[HSE06] ZnCu2Rh2 [R-3m, no. 166]: mean atomic volume = 13.1 Å³ per atom
[r2SCAN] SnGa2ZnO6 [R3, no. 146], ε_[11-20] = +2%, uniaxial: mean atomic volume = 10.6 Å³ per atom
[N12] RhAuSe2 [P63/mmc, no. 194]: mean atomic volume = 21.7 Å³ per atom
[LDA] Al3ScN4 [P-43m, no. 215]: mean atomic volume = 11.1 Å³ per atom
[PBEsol] CrZr8 [I4/mmm, no. 139]: mean atomic volume = 20.8 Å³ per atom
[CHGNet 0.3.0 (machine-learned potential)] CeCoSi [P4/nmm], -0.75% uniaxial strain along [001]: mean atomic volume = 18.0 Å³ per atom
[HSE06+D3(BJ)] C5H10CdN4O4S2 [P212121, no. 19]: mean atomic volume = 10.9 Å³ per atom
[r²SCAN+D3(BJ)] Sn5SSe5Te4 [P3m1, no. 156], (0001) biaxial strain, ε = +1%: mean atomic volume = 28.6 Å³ per atom
[PET-MAD-S 1.6 (machine-learned potential)] Cs2GeCl2At2 [I4/mmm, no. 139]: mean atomic volume = 41.0 Å³ per atom
[r2SCAN] orthorhombic TiCaO3 [Pnma, no. 62]: mean atomic volume = 11.2 Å³ per atom [expt.: volume = 11.17 Å³/atom (diffraction)]
[PBEsol] ScYN2 [C2, no. 5]: mean atomic volume = 12.8 Å³ per atom
[PBEsol] La5OsSe4 [I4/m]: mean atomic volume = 27.4 Å³ per atom
[r²SCAN+rVV10] Tl4SSe [C2/m], -2.4% biaxial strain in the (010) plane: mean atomic volume = 29.9 Å³ per atom
[PBEsol] InSnAu2Co [P3m1, no. 156], antiferromagnetic order between adjacent (10-11) planes: mean atomic volume = 18.7 Å³ per atom
[HSE06] Bi2O2Te [I4/mmm], +1% uniaxial strain along [110]: mean atomic volume = 20.1 Å³ per atom
[PBEsol] L12 TiPt3 [Pm-3m], -2% uniaxial strain along [110]: mean atomic volume = 14.7 Å³ per atom [expt.: unstrained TiPt3 (Pm-3m): volume = 14.80 Å³/atom (diffraction)]